A15 Mo3Si (Pm-3n) by DFT-LDA => a 4.834 Å; vs lab value: a = 4.89 Å (cubic)
rock-salt SrO (Fm-3m) by BLYP => a 5.248 Å; vs lab value: a = 4.931 Å (diffraction)
ZrTe₃O₈ (#206) by DFT (PBE) => a 11.619 Å; vs lab value: a = 11.308 Å (293 K, diffraction)
LaAgSb2 (P4/nmm) by optB86b-vdW => a 4.413 Å, c 10.760 Å; vs lab value: a = 4.39, c = 10.84 Å (tetragonal high-temperature phase)
Ni₂Sc (#227) by rev-vdW-DF2 => a 6.861 Å; vs lab value: a = 6.906 Å (diffraction)
K₃B₆O₁₀Cl (#160) by r2SCAN+D3 => a 10.049 Å, c 8.781 Å; vs lab value: a = 10.062, c = 8.836 Å (X-ray diffraction)
antifluorite Rb₂S (#225) by HSE06+D3 => a 7.591 Å; vs lab value: a = 7.65 Å (antifluorite)
cubanite (Fe₂CuS₃) (#62) by BLYP => a 6.377 Å, b 11.222 Å, c 6.499 Å; vs lab value: a = 6.22, b = 11.1, c = 6.46 Å (diffraction, on the paper's own axes)
WNa₃O₄Cl (#129) by DFT (PBEsol) => a 7.505 Å, c 5.326 Å; vs lab value: a = 7.518, c = 5.36 Å (293 K, diffraction)
PbTlI₃ (#63) by BLYP => a 4.843 Å, b 16.189 Å, c 12.339 Å; vs lab value: a = 4.625, b = 14.885, c = 11.857 Å (diffraction, on the paper's own axes)
Mg₃SrSiN₄ (#88) by rev-vdW-DF2 => a 11.564 Å, c 13.564 Å; vs lab value: a = 11.495, c = 13.512 Å (293 K, diffraction)
Tb4GaSbS9 (Aea2) by DFT (PBE) => a 13.579 Å, b 13.919 Å, c 14.244 Å; vs lab value: a = 13.53, b = 13.85, c = 14.05 Å (293 K, diffraction, on the paper's own axes)